Task: estimate the MACE-MPA-0 (machine-learned potential) result for Cd2Ga2O5 (R3m).
Answer: elastic constant C44 22.92 GPa, Poisson's ratio (Hill) 0.415, longitudinal wave velocity of the polycrystalline aggregate 5.037 km s⁻¹, vt (polycrystal) 1.916 km s⁻¹ and θD from the mean sound velocity 274.2 K

Task: estimate the HSE06 result for antifluorite Mg2Ge.
Answer: lattice parameter along the a axis 6.380 angstrom, ρ_calc 3.101 g cm⁻³, mean nearest-neighbour (NN) spacing 2.763 angstrom, shortest Ge–X distance (X in the first shell) 2.763 angstrom and longest Ge–neighbour distance in the first coordination sphere 2.763 angstrom
Measurements on it find a = 6.378 Å (300 K) and a density of 3.09 g/cm³ (cubic).

Q: What does WC give for TiZnMg2 (P4/mmm)?
A: The lowest ω_opt(Γ) (< 0 if imaginary) is 155.9 cm-1.

Q: What does r2SCAN give for W3Ru2Ni (P4/mmm)?
A: The bulk modulus B0 is 304 GPa.

Task: estimate the r2SCAN result for Sr2Ag2PtO2Se2 (I4/mmm).
Answer: ρ_calc 7.458 g cm⁻³, mean nearest-neighbour (NN) spacing 2.518 angstrom, lattice parameter along the a axis 4.083 angstrom, unit-cell edge length c 20.73 angstrom and average distance from the Pt site to its 4 nearest neighbors 2.041 angstrom

Q: What does GW (G0W0@PBE) give for In2GaAlP4 (P3m1)?
A: The calculated band gap Eg is 1.57 eV.
In the lab, Al0.25Ga0.25In0.5P (alloy, F-43m) shows a band gap of 2.25 eV (disordered alloy, at direct-indirect crossover composition).

Task: estimate the vdW-DF3-opt1 result for Kr (P63/mmc).
Answer: volume per atom 42.3 Å^3/atom

Task: estimate the r2SCAN result for AlB2-type VB2 (P6/mmm) (-2.4% biaxial strain in the (0001) plane).
Answer: εzz (z normal to the (0001) plane) 1.200 %

Task: estimate the r2SCAN result for Ga4Al4P5As3 (Pmm2) (at 8 GPa).
Answer: volume per atom 19.6 Å^3/atom

Q: What does r2SCAN+D3(BJ) give for C16H4Cl4N4 (P-1)?
A: The volume per atom is 12.5 Å^3/atom.
Experiment gives it a volume of 12.89 Å³/atom (296 K, diffraction).

Q: What does PBEsol give for BaPbRu2O6 (P3m1)?
A: The E_form is -1.47 eV atom⁻¹.

Task: estimate the r2SCAN result for Hf4AlC3 (P63/mmc) (+0.5% biaxial strain in the (11-20) plane).
Answer: average DOS within approximately ±0.4 eV of the Fermi level 0.210 states/eV per atom, E_strained − E_unstrained 0.913 meV/atom and mean in-plane stress σ∥ (positive = tensile) 2.008 GPa

Task: estimate the r2SCAN result for Zn3STe2 (Imm2).
Answer: volume per atom 25.3 Å^3/atom

Q: What does HISS give for Th2NAsO (Cm)?
A: The calculated band gap Eg is 1.61 eV.

Task: estimate the r2SCAN result for Ti6O (P-31c) (+1% biaxial strain in the (0001) plane).
Answer: lattice parameter along the a axis 5.160 angstrom, unit-cell edge length c 9.411 angstrom, ρ_calc 4.640 g cm⁻³, mean nearest-neighbour (NN) spacing 2.097 angstrom, shortest O–X distance (X in the first shell) 2.097 angstrom and longest O–neighbour distance in the first coordination sphere 2.097 angstrom
In experiments on unstrained Ti6O (P-31c), a = 5.14, c = 9.48 Å (diffraction).

Task: estimate the PBEsol result for Hf2ZrTiN4 (C2/m).
Answer: average DOS within approximately ±0.2 eV of the Fermi level 0.361 states/eV per atom